Computed values

Q: What does DFT (PBEsol) give for TiSi$_{3}$NbC$_{5}$ in #156 (-0.5% uniaxial deformation along [0001])?
A: The calculated band gap is 0.00 eV.

Task: estimate the r2SCAN meta-GGA result for SrO$_{2}$ in #139 (under 6 GPa).
Answer: calculated band gap 3.44 eV

Q: What does HSE06 hybrid DFT give for Mn$_{3}$Fe$_{2}$Ni in #156?
A: The calculated band gap is 0.00 eV.

Task: estimate the r2SCAN+rVV10 result for CS$_{2}$ in #64 (under 1 GPa).
Answer: calculated band gap 2.81 eV

Q: What does evGW@r2SCAN give for In$_{2}$Al$_{3}$PAs$_{4}$ in #44?
A: The calculated band gap is 1.82 eV.

Task: estimate the DFT (PBEsol) result for Ba$_{2}$Sr$_{2}$Se$_{3}$Te in #47 ((001) plane strained biaxially by -2%).
Answer: calculated band gap 1.50 eV

As measured, unstrained Ta2C (hexagonal) has a band gap of 0 eV (metallic, no gap).
Q: What does r2SCAN meta-GGA give for Ta$_{2}$C in #140 (cell parameters taken from Ta$_{2}$B)?
A: The calculated band gap is 0.00 eV.

Task: estimate the LAK result for InAl$_{4}$As$_{4}$Sb in #119 (under 8 GPa).
Answer: calculated band gap 1.68 eV

Task: estimate the HSE06 hybrid DFT result for WAu$_{7}$ in #139.
Answer: calculated band gap 0.00 eV

Task: estimate the HSE06 hybrid DFT result for Pt$_{2}$BiSbAs$_{2}$ in #4.
Answer: calculated band gap 0.00 eV

Task: estimate the SCAN result for KSrHgSb in #215.
Answer: calculated band gap 1.26 eV

Q: What does HSE06 hybrid DFT give for Ni$_{4}$Cd$_{3}$Al in #139 (cell parameters taken from Pd$_{4}$Cd$_{3}$Al)?
A: The calculated band gap is 0.00 eV.

Task: estimate the HSE06 hybrid DFT result for MoAgCl$_{6}$ in #148 (remark: doubtful: the run may have ended in a false, metastable or unconverged electronic or spin state).
Answer: calculated band gap 0.00 eV

Task: estimate the DD-r2SCANH result for Cs$_{2}$UO$_{4}$ in #65 (+3% uniaxial deformation along [100]) (remark: doubtful: the step to a band edge, which was taken from another method's bands, may not hold here).
Answer: calculated band gap 5.94 eV

Task: estimate the DD-RSH-CAM result for oxammite (C$_{2}$H$_{10}$N$_{2}$O$_{5}$).
Answer: calculated band gap 8.25 eV

Measurements on unstrained ZrSiO4 (body-centred tetragonal, I41/amd) find a band gap of 6.5 eV (approximate).
Task: estimate the r2SCAN meta-GGA result for zircon (ZrSiO$_{4}$) ((110) plane strained biaxially by -1%).
Answer: calculated band gap 5.25 eV

Task: estimate the HSE06 hybrid DFT result for Ba$_{2}$GaO$_{3}$Br in #129 (under 3 GPa).
Answer: calculated band gap 3.52 eV

Q: What does MGGAC give for FeAu$_{5}$ in #65 (remark: not the ground state)?
A: The calculated band gap is 0.00 eV.

Task: estimate the rSCAN result for K$_{2}$CdGe in #63 (under 2 GPa) (remark: doubtful: the gap is so narrow that the bands may be crossed or inverted).
Answer: calculated band gap 0.14 eV

Q: What does HSE12 give for beta-tetrathiafulvalene (C$_{6}$H$_{4}$S$_{4}$)?
A: The calculated band gap is 2.95 eV.

Experimentally, unstrained Zn3P2 (P42/nmc) has a band gap of 1.5 eV (300 K, direct).
Task: estimate the DFT (PBEsol) result for alpha-Zn$_{3}$P$_{2}$ (-2.4% uniaxial deformation along [001]).
Answer: calculated band gap 0.19 eV

Q: What does HSE06 hybrid DFT give for PtCu$_{6}$In in #187?
A: The calculated band gap is 0.00 eV.

In the lab, WSe2 (P-6m2) shows an optical gap of 1.74 eV (film, 1 layer, 12 K, micro-photoluminescence).
Task: estimate the evGW@r2SCAN result for WSe$_{2}$ in #187 (under 8 GPa).
Answer: calculated band gap 1.51 eV

Q: What does HSE06 hybrid DFT give for Fe$_{2}$CoPdNi$_{4}$ in #123?
A: The calculated band gap is 0.00 eV.

Task: estimate the HSE06 hybrid DFT result for LaCeCu$_{2}$Sn$_{2}$ in #187.
Answer: calculated band gap 0.00 eV

Q: What does HSE06 hybrid DFT give for Ta$_{3}$NbO$_{10}$ in #1 (-1.5% uniaxial deformation along [100])?
A: The calculated band gap is 4.39 eV.

Q: What does HSEsol give for FeAgCu2 in I-4m2?
A: The calculated band gap is 0.00 eV.

Task: estimate the HSE06 hybrid DFT result for FeNi3 in I4/mmm.
Answer: calculated band gap 0.00 eV

Q: What does HSE06 hybrid DFT give for BaLa$_{2}$Hg$_{4}$ in #71 (cell parameters taken from BaSr$_{2}$Hg$_{4}$)?
A: The calculated band gap is 0.00 eV.

Task: estimate the DFT (PBEsol) result for ZnHfSe$_{3}$ in #148 (under 6 GPa).
Answer: calculated band gap 0.46 eV

Task: estimate the DFT-LDA result for Cu$_{5}$SnSi in #123 (-1% uniaxial deformation along [110]).
Answer: calculated band gap 0.00 eV

Q: What does HSE06 hybrid DFT give for Cs$_{2}$YScTe$_{4}$ in #164?
A: The calculated band gap is 1.87 eV.